[SCAN+rVV10] HfAgGa in P-6m2: mean atomic volume = 17 A^3/atom
[DFT-HSE06] stannite Cu2ZnGeSe4 in I-42m: mean atomic volume = 22 A^3/atom; vs observed: volume = 21.73 Å³/atom (diffraction)
[optB88-vdW] arsenopyrite-type FeAsSe: mean atomic volume = 16 A^3/atom
[DFT-HSE06] Mg3SnSe4 in P4/mmm: mean atomic volume = 22 A^3/atom
[DFT-r2SCAN] BaZnSi in P6_3/mmc: mean atomic volume = 27 A^3/atom; vs observed: volume = 26.90 Å³/atom (diffraction)
[GFN1-xTB (tight binding)] Ru, -1% uniaxial strain along [1-100]: mean atomic volume = 14 A^3/atom; vs observed: unstrained Ru (P63/mmc): volume = 13.55 Å³/atom (diffraction)
[DFT-PBEsol] SrMg2Ti2O7 in Imm2, -2% uniaxial strain along [100]: mean atomic volume = 11 A^3/atom
[DFT-HSE06] L12 TaRh3, +2.4% uniaxial strain along [001]: mean atomic volume = 14 A^3/atom; vs observed: unstrained TaRh3 (Pm-3m): volume = 14.38 Å³/atom (diffraction)
[optPBE-vdW] LaPdPb in P6_3mc: mean atomic volume = 26 A^3/atom
[DFT-r2SCAN] Hf2Rh2AsP in P-4m2: mean atomic volume = 18 A^3/atom
[DFT-PBEsol] BaAg4As2 in R-3m: mean atomic volume = 21 A^3/atom
[BLYP] Sr2PtCuAs2 in P-6m2: mean atomic volume = 25 A^3/atom